Calculated properties

tetragonal ZnIn2Se4 (P-42m), +1% biaxial strain in the (001) plane / DFT-LDA / calculated smallest direct gap 0.849 eV [observed: unstrained ZnIn2Se4 (alloy, I-42m): smallest direct gap 1.82 eV]
hexagonal Ca3NSb (P6_3/mmc) / r2SCAN50 / calculated smallest direct gap 3.559 eV
rhombohedral ordered Cd0.6Zn0.4Te (R3m), +1.5% uniaxial strain along [11-20] / optB88-vdW / calculated smallest direct gap 0.544 eV [observed: Cd0.6Zn0.4Te (alloy, F-43m): band gap 1.84 eV (film, 4.5 K, exciton photoluminescence plus binding energy)]
rhombohedral YZn2SbO6 (R3) / SG4 / calculated smallest direct gap 2.372 eV
cubic PdTl2F6 (Fm-3m), -2.25% uniaxial strain along [110], other dimensions held / mBJ / calculated smallest direct gap 2.320 eV
chalcopyrite AgInSe2 (I-42d), +1.5% biaxial strain in the (110) plane / HSE06 hybrid DFT / calculated smallest direct gap 0.950 eV / energy relative to the unstrained cell 2.944 meV/atom / mean in-plane stress, positive in tension 1.107 GPa [observed: unstrained AgInSe2 (chalcopyrite, I-42d): band gap 1.24 eV (direct)]
α-quartz GeO2 (P3_121) / HSE06 hybrid DFT / calculated smallest direct gap 5.540 eV [observed: band gap 6.6 eV (hexagonal, quartz type)]
tetragonal KZn2AlS4 (I-42m) / HSE06 hybrid DFT / calculated smallest direct gap 2.962 eV